## trigonal RhZnTlI₆ (P312, no. 149)
DFT (PBEsol) results
calculated direct band gap: 1.158 eV

## CsRb2KH4 (P4/mmm), -3% biaxial strain in the (001) plane
r2SCAN meta-GGA results
calculated direct band gap: 2.536 eV

## orthorhombic LiH₂I (Pmmn, no. 59)
BEEF-vdW results
calculated direct band gap: 4.504 eV

## rhombohedral LuRb₃Br₆ (R3̄, no. 148)
DSH results
calculated direct band gap: 7.606 eV

## KTlS (P3m1)
r2SCAN0 results
calculated direct band gap: 3.228 eV

## cubic AlZnIrTi (F4̄3m, no. 216), -2% uniaxial deformation along [111]
DFT-LDA results
calculated direct band gap: 0.867 eV

## rhombohedral ordered Ga₀.₄Al₀.₆N (R3m, no. 160)
mBJ results
calculated direct band gap: 3.904 eV
measured: Ga0.4Al0.6N (alloy, P63mc): band gap = 5.0 eV (film, 10 K, band-edge photoluminescence peak)

## rhombohedral lead disulfide (R3̄m, no. 166), cell parameters taken from SnS₂
HISS results
calculated direct band gap: 1.038 eV

## tetragonal cadmium(II) selenide (P4₂/mnm, no. 136), strained +1.2% in shear between [110] and [001]
HSE12 results
calculated direct band gap: 1.949 eV
elastic strain energy: 0.175 meV atom⁻¹
shear stress τ: 0.154 GPa
measured: unstrained CdSe (P63mc): band gap = 1.7 eV (bulk)

## cubic ordered Ba₀.₂₅Sr₀.₇₅O (Pm3̄m, no. 221), under biaxial strain of +2% in the (001) plane
optB88-vdW results
calculated direct band gap: 2.396 eV

## monoclinic ordered BeZn₀.₅Cd₀.₅S₂ (Pm, no. 6)
vdW-DF-cx results
calculated direct band gap: 2.382 eV

## tetragonal TiCu₄S₄ (I4̄2m, no. 121)
HSE06 hybrid DFT results
calculated direct band gap: 2.741 eV

## rhombohedral ordered In₀.₂Al₀.₈P₀.₈As₀.₂ (R3m, no. 160)
r2SCANh results
calculated direct band gap: 3.000 eV

## NaC2O2 (C2/m)
DFT (PBEsol) results
calculated direct band gap: 2.220 eV

## triclinic Ga₂AgCuS₂Se₂ (P1, no. 1)
PBEsol0 results
calculated direct band gap: 2.243 eV

## rhombohedral LaKSeTe (R3m, no. 160)
HSE06 hybrid DFT results
calculated direct band gap: 2.983 eV
hole effective mass (harmonic mean over directions): 0.548 m0

## rhombohedral TaLaBa₂O₆ (R3̄, no. 148), -3% biaxial strain parallel to (0001), zero out-of-plane strain
HSEsol results
calculated direct band gap: 5.337 eV

## Mg2CdHgSe4 (Pm), +1% biaxial strain in the (100) plane
DD-RSH-CAM results
calculated direct band gap: 2.293 eV

## cubic ordered In₀.₂₅Ga₀.₇₅N (P4̄3m, no. 215)
HSE06 hybrid DFT results
calculated direct band gap: 2.151 eV
measured: In0.25Ga0.75N (alloy, P63mc): band gap = 2.55 eV (film, 105 nm, 295 K, optical transmission)

## rhombohedral Zn₃Pb₂Se₃Te₂ (R3m, no. 160)
DD-PBE0+SOC results
calculated direct band gap: 0.878 eV

## rhombohedral ordered Mg₀.₂Hg₀.₈S₀.₈Se₀.₂ (R3m, no. 160), under biaxial strain of -0.8% in the (0001) plane
PBEsol+D3(BJ) results
remark: doubtful: the gap is so narrow that the bands may be crossed or inverted
calculated direct band gap: 0.054 eV

## Mg3NBi (Pm-3m)
PBEsol0 results
calculated direct band gap: 2.115 eV

## GeSiC2 (P-6m2)
M11 results
calculated direct band gap: 6.715 eV

## rhombohedral GST-124 (R3m, no. 160), +2% biaxial strain parallel to (0001), zero out-of-plane strain
r2SCAN+rVV10 results
calculated direct band gap: 0.317 eV

## CdAl4P4Se (R3m)
M08-HX results
calculated direct band gap: 5.294 eV

## KAgTe (P-6m2)
ωB97X results
calculated direct band gap: 5.414 eV

## trigonal ordered Mg₀.₂₅Zn₀.₇₅Se₀.₅Te₀.₅ (P3m1, no. 156), under biaxial strain of -3.6% in the (0001) plane
vdW-DF2 results
calculated direct band gap: 0.224 eV

## trigonal TaTiLaO₆ (P3̄1c, no. 163)
DD-PBE0 results
calculated direct band gap: 5.743 eV

## trigonal Al₃Ga₂InAs₆ (P3m1, no. 156)
PBEsol+D3(BJ) results
calculated direct band gap: 0.589 eV

## Bi4Sb2S3 (P-3m1), +0.75% biaxial strain in the (0001) plane
DD-r2SCANH results
calculated direct band gap: 0.844 eV

## NaInGeO4 (I-4)
HSE06 hybrid DFT results
calculated direct band gap: 4.442 eV

## monoclinic ordered Zn₀.₅Cd₀.₅Se (Cm, no. 8), external pressure of 1 GPa
AK13 results
calculated direct band gap: 2.288 eV
measured: Zn0.5Cd0.5Se (alloy, F-43m) at ambient pressure: band gap = 2.1 eV (experimental value quoted from Adachi's 2009 compilation)